Calculated properties

| formula | space group | system | theory | remark | result | measured |
|---|---|---|---|---|---|---|
| MoWO6 | Amm2 | (001)-plane biaxial strain: -1% | r²SCAN | - | minimum optical phonon frequency ω_min at the Γ point (imaginary modes negative) 81.41 cm⁻¹ | - |
| TiHfSi2O8 | I-4m2 | - | revPBE | doubtful: it includes the strain energy of another functional's geometry | enthalpy of formation -2.8 eV per atom | - |
| Hg4PbS5 | Imm2 | (100)-plane biaxial strain: -1% | DFT-LDA | - | hole effective mass m_h* harmonically averaged over directions 2.749 m₀ | - |
| NbTi2N3 | Immm | - | PW91 | - | electronic density of states near the Fermi level (within about 0.2 eV) 0.429 states/eV per atom | - |
| Ge3Si3N8 | P31c | - | WC | - | theoretical electronic band gap 3.6 eV | - |
| MnCoSr2O5 | P4/mmm | - | MACE-MPA-0 (machine-learned potential) | - | mean atomic volume 13 A^3/atom | - |
| KCu3O2 | R-3m | - | WC | - | mean atomic volume 16 A^3/atom | - |
| ZrSiO4 | Cmmm | - | MACE-MPA-0 (machine-learned potential) | - | mean atomic volume 11 A^3/atom | ZrSiO4 (I41/amd): volume 10.93 Å³/atom (diffraction) |
| GaInSe2 | R3m | uniaxial ε_[1-100] = +4.5%, ε_⊥ = 0 | r²SCAN+D3(BJ) | without LO-TO splitting | highest-frequency Γ mode without LO–TO splitting 259 cm⁻¹ | - |
| IrMn3N | Pm-3m | (001)-plane biaxial strain: +0.5% | GGA-PBE | doubtful | electronic density of states near the Fermi level (within about 0.2 eV) 1.336 states/eV per atom; strain energy 1.326 meV atom⁻¹; average in-plane stress (tensile positive) 3.204 GPa | - |
| SnAuCdLi | F-43m | constrained to the LiMgAuSn lattice | GGA-PBEsol | - | theoretical electronic band gap 0.0 eV | - |
| Al3Co2 | R-3m | - | LAK | doubtful: it includes the strain energy of another functional's geometry | enthalpy of formation -0.1 eV per atom | - |
| AlSc4N5 | I4/mmm | - | SevenNet-0 (machine-learned potential) | without LO-TO splitting | highest-frequency Γ mode without LO–TO splitting 731 cm⁻¹ | - |
| InCu2Y | Fm-3m | constrained to the ScCu2In lattice | GGA-PBE | - | average nearest-neighbor distance 2.784 angstrom; mean bond length between the Y site and its 8 nearest neighbours 2.784 angstrom | - |
| Sn8AuCu | C222 | - | GGA-PBEsol | - | crystal density 8.341 g/cc; average nearest-neighbor distance 2.773 angstrom; unit-cell edge length a 6.433 angstrom; unit-cell edge length b 11.61 angstrom; lattice parameter c 6.450 angstrom; mean bond length between the Cu site and its 8 nearest neighbours 2.765 angstrom | - |
| Co3Ag | Pm-3m | constrained to the RhCo3 lattice | GGA-PBE | - | Debye temperature from elastic wave velocities 444.8 K | - |
| NbBiBa2O6 | P4/mmm | - | GGA-PBE | - | mean atomic volume 16 A^3/atom | - |
| AlGaB2N4 | Cm | (001)-plane biaxial strain: +1.2% | HSE06@PBE | - | theoretical electronic band gap 5.4 eV | - |
| Ti3ZrSi4 | Cmc2_1 | - | GGA-PBEsol | - | electronic density of states near the Fermi level (within about 0.4 eV) 0.388 states/eV per atom | - |
| α-cristobalite SiO2 | P41212 | - | GGA-PBEsol | - | mean atomic volume 15 A^3/atom | volume 14.27 Å³/atom (diffraction) |
| Ga2InLuO6 | Cm | - | MACE-MPA-0 (machine-learned potential) | - | minimum optical phonon frequency ω_min at the Γ point (imaginary modes negative) 50.99 cm⁻¹ | - |
| Ga3Hf5 | P6_3/mcm | (0001)-plane biaxial strain: +2.4% | r²SCAN | - | electronic density of states near the Fermi level (within about 0.4 eV) 0.674 states/eV per atom; strain energy 19.92 meV atom⁻¹; average in-plane stress (tensile positive) 6.540 GPa | - |
| L10 NiFe | P4/mmm | +3% biaxial strain in the (100) plane, other dimensions held | WC | - | electronic density of states near the Fermi level (within about 0.2 eV) 0.664 states/eV per atom; average band velocity magnitude at E_F 4.510 10⁵ m/s; near-E_F spin polarization -39.12 %; maximum site-projected spin moment 2.631 μB | unstrained Fe0.5Ni0.5 (alloy, Fm-3m): ordered moment 2.6 μB (for Fe, neutron diffraction and magnetometry) |
| InSb-I | - | - | PET-OMat-S (machine-learned potential) | - | bulk modulus B_0 38 GPa | bulk modulus 48 GPa (zincblende, low-temperature limit) |